First-principles data

According to HSEsol, As4 Hg1 Mg4 Zn1 (space group P3m1) (superlattice period 2 + 2) has a threshold energy for strong absorption (10 per micrometer) of 1.883 eV, a reflectivity at 589 nm of 40.96 %, a RI at 589 nm of 4.340, an optical constant k at λ = 589 nm of 0.943, a RI at 193 nm of 1.214 and an optical constant k at λ = 193 nm of 2.618.
At the r²SCAN level, Al2 In1 N1 P2 (space group P3m1) shows a directional harmonic mean hole mass ⟨1/m_h*⟩⁻¹ of 0.304 m_0 and a median of the energy distribution of optical transitions of 5.274 eV.
According to r2SCAN+rVV10, Nb1 O4 Sb1 (space group Cmc2_1) has an E_f of -2.36 eV atom⁻¹.
According to SevenNet-l3i5 (machine-learned potential), Li1 Na1 O6 Ta2 (space group R3) (superlattice period 1 + 1) has a V/N of 11.7 Å³ per atom.
According to HSE06, C1 Mg1 Y3 (space group Pm-3m) (remark: doubtful: it includes the strain energy of another functional's geometry) has an E_f of -0.32 eV atom⁻¹.
At the LDA level, an atomically thin sheet of cadmium bromide shows an ionisation energy of 7.27 eV.
At the r²SCAN level, Ga4Se4TeS (space group Imm2) (1 + 1 superlattice) shows a threshold energy for strong absorption (10 per micrometer) of 3.029 eV, a reflectivity at 589 nm of 21.85 %, a RI at 589 nm of 2.756, an optical constant k at λ = 589 nm of 0.003, a RI at 193 nm of 1.954 and an optical constant k at λ = 193 nm of 1.935.
At the MACE-MPA-0 (machine-learned potential) level, Ce2 Co2 Ge1 H2 Si1 (space group P4mm) (superlattice period 1 + 1) shows a Debye temperature from elastic constants of 387.3 K.
According to SevenNet-l3i5 (machine-learned potential), Hf1 Ir2 Ti1 (space group Pmmm) (superlattice period 3 + 3) has a V/N of 16.5 Å³ per atom.
At the LDA level, Fe3Ge (space group Pm-3n) shows a V/N of 11.1 Å³ per atom. Experimentally, Fe3Ge (P63/mmc) has a volume of 12.21 Å³/atom (diffraction).
At the OFR2 level, Ba2FeRuO6 (space group Fm-3m) shows a magnetic moment per atom of 0.73 μB per atom.
According to HSE06@PBE, Pt3 Rb2 S2 Se2 (space group Cmmm) (superlattice period 2 + 2) has a calculated band gap of 2.10 eV.
According to MACE-MPA-0 (machine-learned potential), Ag2 Ga1 In1 Pt4 (space group P4/mmm) (superlattice period 1 + 1) has a bulk elastic modulus of 144 GPa.
At the GFN1-xTB (tight binding) level, Ti2SeS (space group P-6m2) (1 + 1 superlattice) shows a V/N of 16.9 Å³ per atom.
At the r²SCAN level, Bi2 Cd2 K1 Na1 (space group P-3m1) shows an electronic DOS in a window of about ±0.4 eV centered on the Fermi energy of 0.096 states/eV per atom.
According to r²SCAN, zinc-blende BP (space group F-43m) has a V/N of 11.6 Å³ per atom. When it is measured, the volume is 11.68 Å³/atom (diffraction).